* orthorhombic FeC$_2$ (Pmmn): PBEsol magnetization M 0.16 μB/atom
* orthorhombic BeCdZn$_2$S$_4$ (Amm2): r2SCAN lowest Γ-point phonon frequency excluding acoustic modes (imaginary reported as negative) 50.11 cm⁻¹, ⟨ε$_∞$⟩ 5.347, directionally averaged long-wavelength refractive index 2.312
* hexagonal Ru$_3$Zn (P$\bar{6}$m2), (10$\bar{1}$0) in-plane biaxial strain of -1%: HISS atomic volume 13.0 Å³/atom
* monoclinic AuBr (C2/m), lattice parameters set to AuI values: LDA lowest Γ-point phonon frequency excluding acoustic modes (imaginary reported as negative) 50.81 cm⁻¹
* rhombohedral LiCdSeI (R3m): r2SCAN density ρ 4.446 g/cm3, average nearest-neighbor distance 2.603 Å, unit cell dimension a 4.388 Å, c lattice constant 21.85 Å, mean Cd-site bond distance (CN = 3) 2.638 Å
* trigonal LaAgCdSb$_2$ (P3m1): PBEsol heat of formation -0.52 eV atom⁻¹
* Ca2PdNiZn (Imm2), at 20 GPa: HSE06 density of states N(E) averaged over approximately E$_F$ ± 0.2 eV 0.336 states/eV per atom
* In3AlGa3SbAs6 (Cm): HSE06 m$_h$* (harmonic average over directions) 0.122 m_e, enthalpy of mixing ΔH$_{mix}$ from the Cm end members In$_3$Ga$_4$SbAs$_6$ and In$_3$Al$_4$SbAs$_6$ -0.631 meV/atom
* Sn2S2SeTe (P3m1): rVV10 B$_0$ 32 GPa
* tetragonal MoPd$_4$ (I4/m): MEAM (force field) B$_0$ 214 GPa
* tetragonal MgVGe (P4/nmm): HSEsol density of states N(E) averaged over approximately E$_F$ ± 0.2 eV 0.427 states/eV per atom, Hill-averaged shear modulus G$_H$ 61.21 GPa, Young's modulus (Voigt–Reuss–Hill average) 153.5 GPa, elastic stiffness coefficient c$_{11}$ 164.1 GPa, elastic stiffness coefficient c$_{12}$ 99.21 GPa, elastic stiffness coefficient c$_{13}$ 47.16 GPa
* zinc-blende GaAs, uniaxial [111] strain of +1.2%: PET-OMat-S+D3(BJ) (machine-learned potential) (remark: without LO-TO splitting) highest phonon wavenumber at q = 0 (without LO–TO splitting) 262 cm⁻¹ [expt.: unstrained GaAs (F-43m): highest zone-centre phonon 267.5 cm⁻¹ (zone-centre TO phonon)]
* hexagonal HfTe$_2$ (P6$_3$mc), (0001) in-plane biaxial strain of -2%: optB88-vdW (remark: without LO-TO splitting) highest phonon wavenumber at q = 0 (without LO–TO splitting) 182 cm⁻¹
* CuBSe2 (C2/m): GAM density of states N(E) averaged over approximately E$_F$ ± 0.4 eV 0.270 states/eV per atom
* cubic V$_7$Pt (Im$\bar{3}$m): r2SCAN-L atomic volume 13.5 Å³/atom
* Zr6PdSb (Pm-3): PBEsol isotropic Poisson ratio (VRH) 0.301, polycrystalline longitudinal elastic wave velocity v$_l$ 4.959 km s⁻¹, S-wave velocity of the polycrystalline material 2.648 km s⁻¹, θ$_D$ from elastic constants 321.9 K
* MnSn2 (P4/mmm): HSE06 (remark: not the ground state) heat of formation 0.12 eV atom⁻¹ [expt.: MnSn2 (tetragonal, I4/mcm): formation enthalpy -27.4 kJ/mol (298 K)]
* cubic ZnLaYAl (F$\bar{4}$3m): SCAN theoretical electronic band gap 0.00 eV
* trigonal TlHgInCl$_6$ (P312): optB88-vdW (remark: doubtful: it relaxed to a cell whose proportions differ from the given one's by over 8%) theoretical direct gap E$_g$,dir 2.512 eV
* TiNi2Si2 (I4/mmm): PBEsol B$_0$ 181 GPa
* Ba2Ca2As2O (I4/mmm): PBEsol elastic stiffness coefficient c$_{13}$ 22.18 GPa, elastic stiffness coefficient c$_{33}$ 86.35 GPa, elastic stiffness coefficient c$_{44}$ 23.16 GPa, isotropic Poisson ratio (VRH) 0.229, polycrystalline longitudinal elastic wave velocity v$_l$ 4.442 km s⁻¹, S-wave velocity of the polycrystalline material 2.632 km s⁻¹
* Ga2BiSbSe8 (Cmmm): MACE-MPA-0 (machine-learned potential) atomic volume 27.2 Å³/atom
* orthorhombic NbPt$_2$Cu (Pmmm): HSE06 S-wave velocity of the polycrystalline material 2.573 km s⁻¹, θ$_D$ from elastic constants 349.0 K
* BaSr2CaS4 (P2/m): PBEsol atomic volume 26.9 Å³/atom
* tetragonal IrCu$_4$Al$_5$ (P4/m): r2SCAN density of states N(E) averaged over approximately E$_F$ ± 0.2 eV 0.233 states/eV per atom
* PdCoO$_2$ delafossite, (0001) in-plane biaxial strain of -1.2%: vdW-DF2 lowest Γ-point phonon frequency excluding acoustic modes (imaginary reported as negative) 146.7 cm⁻¹
* BiAlO3 (R-3): PBEsol atomic volume 14.1 Å³/atom
* orthorhombic Mg$_3$MoN$_4$ (Pmn2$_1$): vdW-DF2 atomic volume 13.7 Å³/atom
* orthorhombic TiTaWAl (Pmmm): PBEsol lowest Γ-point phonon frequency excluding acoustic modes (imaginary reported as negative) 108.7 cm⁻¹
* tetragonal ScGeS (P4/nmm): HISS atomic volume 18.0 Å³/atom
* rhombohedral ZnGa$_2$Te$_4$ (R$\bar{3}$m): r2SCAN+D3(BJ) lowest Γ-point phonon frequency excluding acoustic modes (imaginary reported as negative) 18.64 cm⁻¹
* tetragonal HfTiCu (I4mm), uniaxial [100] strain of -1.5%: PBEsol (remark: without LO-TO splitting) highest phonon wavenumber at q = 0 (without LO–TO splitting) 248 cm⁻¹